cubic Ba2NiO6U (No. 225) / r²SCAN+U / computed bandgap: 1.65 eV
ZnSi2PN5 (P21) / r²SCAN / max. principal κL (300 K, BTE, r2SCAN): 20.65 W/m-K
tetragonal Ge3InO4Sc4 (No. 115), (001) surface / r²SCAN / specific surface energy: 0.75 J m⁻²
GdFeNiCu (R3m) / r²SCAN / formation energy per atom: -0.12 eV atom⁻¹
hexagonal NY (No. 194) / HSE06 / computed direct gap Eg^dir: 1.32 eV / density: 5.76 g/cm3 / energy above the convex hull of competing phases: 365 meV per atom; vs observed: NY (Fm-3m): smallest direct gap 1.45 eV (powder, optical absorption edge); NY (cubic, Fm-3m): density 5.9 g/cm³ (theoretical density)
NaAg7Ta8O24 (R3) / at 0 K, r²SCAN / largest clamped electro-optic coefficient: 134.50 pm/V / constant-strain EO figure of merit n³r in the most favorable direction: 1837.4 pm/V / largest clamped electro-optic figure of merit n³r/ε with ε along the field: 3.23 pm/V
trigonal BaMgMn2O6 (No. 162), temperature: 300 / HSE06 / proportion of heat-carrying phonon scattering due to 4-phonon interactions at 300 K (Peierls-Boltzmann equation, HSE06 hybrid functional): 9.1 % / phonon mean free path at 50% cumulative lattice thermal conductivity at 300 K (BTE, HSE06): 17.5 nm
Li4ZnP2 (P63mc) / r²SCAN+rVV10 / density: 2.47 g/cm3 / energy above the convex hull of competing phases: 30 meV per atom / cohesive energy Ec: 2.88 eV atom⁻¹
monoclinic As2Br2Cd3Hg (No. 10) / r²SCAN+rVV10 / conduction-band effective mass: 0.18 mₑ
Pr2HfAs2F4 (P-3m1) / HSE06 (remark: 4f levels left out) / computed bandgap: 0.57 eV
hexagonal Be3Pd2Zr (No. 191), (21-32) surface / r²SCAN+rVV10 / specific surface energy: 2.28 J m⁻²
PdIn (Pm-3m) / r²SCAN / formation energy per atom: -0.57 eV atom⁻¹; vs observed: formation enthalpy -122.8 kJ/mol (powder, 320 K, liquid-tin solution calorimetry)